[DFT-PBE] Cd3Se2Te (Cmc21, #36), -1.2% axial strain in the [100] direction: calculated bandgap = 0.66 eV
[HSE03] gamma′-Fe3PdN: calculated bandgap = 0.00 eV
[DFT-PBEsol] CaPbZrTiO6 (Aem2, #39): calculated bandgap = 2.61 eV
[GW (G0W0 from PBE)] ordered AlP0.75As0.25 (R3m, #160), +4.5% shear deformation between [0001] and [11-20]: calculated bandgap = 1.92 eV
[DFT-PBE] W2MoSi4Ge2 (C2, #5), -3.6% (001) biaxial strain, out-of-plane dimension fixed: calculated bandgap = 0.00 eV
[DFT-PBE] CdMnS2 (C2/m, #12), (001)-plane biaxial strain: +2%: calculated bandgap = 0.69 eV [experiment: unstrained Mn0.5Cd0.5S (alloy): optical gap = 2.24 eV (powder, direct-gap plot, (αhν)^2, diffuse reflectance Tauc plot)]
[GW (G0W0 from PBE)] vaterite CaCO3 (Ama2 model), at a pressure of 5 GPa: calculated bandgap = 7.66 eV
[DFT-PBEsol] alpha-quartz SiO2 (P3221), +0.5% biaxial strain in the (0001) plane: calculated bandgap = 5.72 eV [experiment: unstrained SiO2 (quartz, P3121): band gap = 9.0 eV (approximate)]
[DFT-HSE06] BaSrTi2O6 (Pmm2): calculated bandgap = 3.44 eV [experiment: BaSrTi2O6 (alloy, Pm-3m): band gap = 3.46 eV (film, optical absorption edge)]
[PBE0] ordered GaP0.25As0.75 (R3m, #160), (0001)-plane biaxial strain: +1%: calculated bandgap = 1.70 eV [experiment: GaP0.25As0.75 (alloy, F-43m): band gap = 1.72 eV (film, photoluminescence)]
[HSE06@PBE] CdSnO2 (P21/m, #11): calculated bandgap = 1.07 eV
[optB88-vdW] Pt2Si3C3Sn2 (P3m1), +2.4% biaxial strain in the (11-20) plane, other dimensions held: calculated bandgap = 0.00 eV
[HSE06@PBE] GaN, +5.4% shear deformation between [0001] and [11-20]: calculated bandgap = 2.76 eV [experiment: unstrained GaN (wurtzite, P63mc): band gap = 3.5 eV]
[PBE+U+D3] CuBiO2 (P4mm, #99): calculated bandgap = 0.00 eV
[HSE06@PBE] Zr2SnSiO8 (I-4m2, #119), (001)-plane biaxial strain: -1%: calculated bandgap = 5.20 eV
[PBE0] YBi2FeO6 (R3, #146), lattice parameters set to LaBi2FeO6 values: calculated bandgap = 4.07 eV
[GW (G0W0 from PBE)] AlN: calculated bandgap = 5.98 eV [experiment: band gap = 6.23 eV (wurtzite)]
[B3LYP] antifluorite Li2Te, at a pressure of 1 GPa: calculated bandgap = 4.33 eV
[DFT-r2SCAN] Ba2TiZrO6 (P4/mmm, #123): calculated bandgap = 2.20 eV [experiment: Ba2TiZrO6 (alloy, Pm-3m): band gap = 3.3 eV (diffuse reflectance)]
[GW (G0W0 from PBE)] InSc2N3 (P3m1, #156): calculated bandgap = 2.56 eV
[DFT-HSE06] GaAl6P7 (R3m, #160): calculated bandgap = 2.19 eV
[AM05] Zr3Mn3Sn2 (P-6m2, #187): calculated bandgap = 0.00 eV
[DFT (LDA)] Ru2AsSe (Pmm2, #25), lattice parameters set to Ru2AsS values: calculated bandgap = 0.00 eV
[LDA (VWN)] 1T-SnSe2 (P-3m1), -2.25% uniaxial strain along [0001], other dimensions held (remark: doubtful: the gap is so narrow that the bands may be crossed or inverted): calculated bandgap = 0.06 eV [experiment: unstrained SnSe2 (1T layered hexagonal (trigonal), P-3m1): band gap = 1.0 eV (optical absorption)]
[GW (G0W0 from PBEsol)] SnO2 (P3221, #154): calculated bandgap = 3.19 eV [experiment: SnO2 (rutile, P42/mnm): band gap = 3.8 eV (powder, UV-vis-NIR diffuse reflectance)]
[DFT-PBEsol] InGa3O6 (R3): calculated bandgap = 2.10 eV [experiment: (In0.25Ga0.75)2O3 (alloy): band gap = 4.55 eV (film)]
[DFT (LDA)] WReS2Se2 (P-3m1, #164): calculated bandgap = 0.00 eV
[revPBE] Ti2W2AlC3 (P3m1, #156): calculated bandgap = 0.00 eV
[rSCAN] InGa4PAs4 (Cm, #8): calculated bandgap = 0.54 eV
[DFT-PBE] vacancy-ordered double perovskite Rb2TeCl6: calculated bandgap = 2.63 eV [experiment: optical gap = 2.38 eV (300 K, diffuse reflectance)]
[DFT-PBEsol] Pb2ZrTiO6 (P4mm, #99), -3% axial strain in the [110] direction: calculated bandgap = 1.63 eV
[DFT (LDA)] purple gold (AuAl2), at a pressure of 8 GPa: calculated bandgap = 0.00 eV [experiment: AuAl2 (Fm-3m) at ambient pressure: band gap = 0 eV (a metal, no gap)]